First-principles data

formula  symmetry  case  functional  remark  result  expt.
ZnSnO3  C2/m  (100) surface, 12.6 Å film  PBE  -  mean distance to the nearest neighbour 1.985 Å; distance between the film's outermost nuclei 10.68 Å; shortest distance between two atoms 1.930 Å  -
Ta2NbTe6  C2/m  (010) surface, 7.2 Å film  r2SCAN  -  work function 5.0 eV  -
ordered Cs$_{0.5}$Rb$_{0.5}$Cl(10-10) surface  P-3m1, No. 164  film thickness 8.0 Å  PBEsol  -  ionization potential 6.3 eV  -
RuIr3O8  C2/m  -  PBEsol  doubtful: it includes the strain energy of another functional's geometry  formation energy -0.9 eV/atom  -
NiAs  -  (11-20) thin film, ≈7 Å thick, Ni → Mn substitution at the outermost Ni sites  revPBE  -  density of states within about 0.2 eV of the Fermi level 0.727 states/eV per atom; spin polarisation near the Fermi level -16.38 %; largest spin moment on one atom 2.572 μB  -
TaRe  Cmmm  neutral Ta vacancy, 32-atom cell  LDA  -  mean outward shift of the defect site's first shell of neighbours -0.049 Å; largest shift of a host atom 0.080 Å  -
rock-salt GeC(001) surface  -  film thickness 10.8 Å  PBEsol  -  work function 4.6 eV  -
ordered In$_{0.25}$Ga$_{0.25}$Al$_{0.5}$P  P3m1, No. 156  -  PBEsol  -  formation energy -0.4 eV/atom  -
3R-MoS$_2$  -  isolated sheet, 1-layer slab  LDA (VWN)  -  hole mass (harmonic mean over directions) 0.566 m_e  -
CuAlCr$_4$S$_8$  I-4m2, No. 119  -  r2SCAN+rVV10  -  computed widest gap near the Fermi level 0.787 eV; computed gap between filled and empty levels 0.787 eV  -
ordered AlP$_{0.6}$As$_{0.4}$  R3m, No. 160  Sn-for-As substitution (site 1 of 2), 1/6 substitution  r2SCAN  doubtful: the moment doesn't fit the electron count, so bands are partly filled on this k-mesh  net spin moment of the cell 0.556 μB; largest spin moment on one atom 0.134 μB  -
ordered PtS$_{0.5}$SeTe$_{0.5}$  P3m1, No. 156  Cl-for-S substitution, 1/4 substitution  LDA  -  density of states within about 0.4 eV of the Fermi level 0.326 states/eV per atom  -
ordered Sn$_{0.05}$Ge$_{0.05}$Si$_{0.9}$  Cm, No. 8  -  SCAN  doubtful: it includes the strain energy of another functional's geometry  energy of mixing from GeSi9 and SnSi9 in the Cm structure 0.460 meV/atom  -
ScAl$_3$O$_6$  R3, No. 146  neutral O vacancy (site 2 of 2), vs. pure elements, 40 atoms/cell  PBE  -  formation energy 6.5 eV  -
wurtzite GaP  P6$_3$mc, No. 186  -  HSE06@PBE  -  computed band gap 2.1 eV  GaP (P63mc): band gap 2.19 eV (nanostructure, film, 10 K, photoluminescence excitation)
BiSi2NbO8  I-4m2  N substituting for O (2-fold site), 1 in 24  PBEsol  -  lattice constant a 6.763 Å; lattice constant c 6.017 Å; mean distance from the doped site to its nearest neighbour 1.732 Å; change in volume per atom -0.618 %  -
ordered Ba$_{0.5}$Sr$_{0.5}$Pb$_3$  Fm-3m, No. 225  -  PET-OMAD-S (machine-learned potential)  -  shear modulus (Hill average) 15.03 GPa; Young's modulus (Hill average) 39.56 GPa; highest zone-centre vibration of the computed cell 114.5 cm⁻¹; Poisson's ratio (Hill average) 0.316; longitudinal speed of sound in a polycrystal 2.389 km/s; transverse speed of sound in a polycrystal 1.240 km/s  -
ordered In$_{0.5}$Al$_{0.5}$Sn$_2$P  P-6m2, No. 187  -  PBEsol  -  volume 23 Å³/atom  -
corundum-type Ti$_2$O$_3$(0001) surface  -  film thickness 9.3 Å  PBE  -  work function 2.6 eV  Ti2O3 (R-3c): work function 3.9 eV (single crystal, (10-12) face, UHV cleaved)
FeNiB2  P21/m  (010) surface, 6.0 Å film  PBEsol  doubtful  mean distance to the nearest neighbour 1.909 Å; distance between the film's outermost nuclei 4.437 Å; shortest distance between two atoms 1.752 Å  -
Cs$_4$Sn$_3$PbBr$_{12}$  Im-3m, No. 229  -  r2SCAN  -  volume 40 Å³/atom  -
Bi$_2$OSe$_2$  -  neutral Se vacancy (4-fold site) in a sheet, cell size N$_{atoms}$ = 20  HSE06@PBE  doubtful  electron affinity 4.3 eV  -
ordered Zr$_{0.5}$Ti$_{0.5}$Si(010) surface  Pmc2$_1$, No. 26  film thickness 10.3 Å  PBEsol  -  surface energy 2.5 J/m2  -
ordered PtS$_{0.8}$Se$_{1.2}$  P1, No. 1  neutral Pt vacancy (site 2 of 5), cell size N$_{atoms}$ = 30  PBE+D3(BJ)  -  mean outward shift of the defect site's first shell of neighbours 0.084 Å; largest shift of a host atom 0.198 Å  -
Hf$_3$Ge$_2$  P4/mbm, No. 127  -  r2SCAN  -  density of states within about 0.4 eV of the Fermi level 0.573 states/eV per atom  -
CaEu  P-6m2, No. 187  -  MACE-MPA-0 (machine-learned potential)  -  bulk modulus 15 GPa  -
cubic caesium silver indium chloride  -  -  PBEsol  -  volume 28 Å³/atom  volume 28.68 Å³/atom (213 K, diffraction)
face-centered cubic Pd(001) surface  -  film thickness 13.7 Å  r2SCAN  -  work function 5.1 eV  Pd (Fm-3m): work function 5.1 eV (approximate value, as contact metal)
InP  -  (110) film, about 8 Å thick, with As for the outermost P  HSE06  -  electron affinity 3.6 eV  -
tellurantimony (Sb$_2$Te$_3$)  -  P-for-Te substitution (6-fold site), 1/21 substitution  PBE+D3(BJ)  -  substitution energy 0.9 eV  -
Y$_2$O$_3$(0001) surface  R-3c, No. 167  film thickness 5.0 Å  PBE0@PBE  -  electron affinity 0.8 eV  Y2O3 (Ia-3): electron affinity 1.84 eV
Al3As2Sb  P3m1  -  PBE+D3(BJ)  -  computed widest gap near the Fermi level 0.731 eV; computed gap between filled and empty levels 0.731 eV  -